| compound | space group | case | theory | remark | result | measured |
|---|---|---|---|---|---|---|
| ordered In0.5Ga0.5Se0.75Te0.25 | Cm | - | optB86b-vdW | - | theoretical smallest direct gap 0.395 eV | - |
| NaLa2C3O9F | P-6m2 | - | HISS | - | theoretical smallest direct gap 7.052 eV | - |
| KTlS3 | Cmc2_1 | [001], [010] shear strain component = +2.25% | HSE06 hybrid DFT | - | theoretical smallest direct gap 1.820 eV | - |
| ordered Si0.5Ge0.5 | P-4m2 | uniaxial ε_[100] = +3%, ε_⊥ = 0 | HSE12s | - | theoretical smallest direct gap 0.829 eV | - |
| ordered Cs0.5Rb0.5LiZnO2 | C222 | uniaxial strain ∥ [001]: +1% | HSE06 hybrid DFT | - | theoretical smallest direct gap 4.076 eV | - |
| ordered GeS0.75Te0.25 | R3m | - | mBJ | - | theoretical smallest direct gap 1.116 eV | - |
| chalcopyrite MgSiP2 | I-42d | -1.5% uniaxial strain along [001] | GLLB-SC | - | theoretical smallest direct gap 2.342 eV | unstrained MgSiP2 (I-42d): band gap 2.2 eV |
| BeZn3SeTe3 | R3m | - | HSE06 hybrid DFT | - | theoretical smallest direct gap 2.046 eV | - |
| Cd2Pb2ZnSe5 | R3m | - | Hartree-Fock | - | theoretical smallest direct gap 6.332 eV | - |
| In2BP3 | I-4m2 | (001) in-plane biaxial strain of -3.6% | DFT (PBEsol) | doubtful: the gap is so narrow that the bands may be crossed or inverted | theoretical smallest direct gap 0.229 eV | - |
| B2NP | P-4m2 | - | HSE06 hybrid DFT | - | theoretical smallest direct gap 1.438 eV | - |
| Sr2LaTaO6 | C2/m | - | DD-r2SCANH | - | theoretical smallest direct gap 6.471 eV | - |
| Ga2Te5 | I4/m | - | PBE0-1/3 | - | theoretical smallest direct gap 2.818 eV | Ga2Te5 (I4/m): smallest direct gap 1.36 eV (film, optical absorption corrected for scattering) |
| Rb3InH6 | Fm-3m | - | DSH | - | theoretical smallest direct gap 4.899 eV | - |
| HgIn2Se2Te2 | C2 | - | DD-r2SCANH | - | theoretical smallest direct gap 1.366 eV | - |
| Mg2Hg4Se5S | Cm | (100) in-plane biaxial strain of -0.75% | HSE06 hybrid DFT | - | theoretical smallest direct gap 1.165 eV; energy relative to the unstrained cell 0.707 meV/atom; mean in-plane stress, positive in tension -0.547 GPa | - |
| Li3NbO4 | I-42m | - | GAM | - | theoretical smallest direct gap 5.339 eV | - |
| NaCuC2 | P4/mmm | (110) biaxial strain, ε_∥ = +2%, ε_⊥ = 0 | DFT-LDA | - | theoretical smallest direct gap 1.228 eV | - |
| CuAlSnSe4 | I-4 | +2% biaxial strain in the (001) plane, other dimensions held | DFT (PBEsol) | - | theoretical smallest direct gap 0.496 eV | - |
| Mg2Cd2SSe2Te | Amm2 | - | TM | - | theoretical smallest direct gap 1.300 eV | - |
| SrLaPSe | R3m | - | HSE06 hybrid DFT | - | theoretical smallest direct gap 1.894 eV | - |
| Al2SeSTe | Cc | at the lattice parameters of Ga2SeSTe | HSE06 hybrid DFT | - | theoretical smallest direct gap 3.568 eV | - |
| rhombohedral Al4C3 | - | [1-100], [0001] shear strain component = +3.38% | M08-HX | - | theoretical smallest direct gap 5.338 eV | - |
| Cu2ZnSiS2Te2 | C2 | - | B3LYP | - | theoretical smallest direct gap 1.887 eV | - |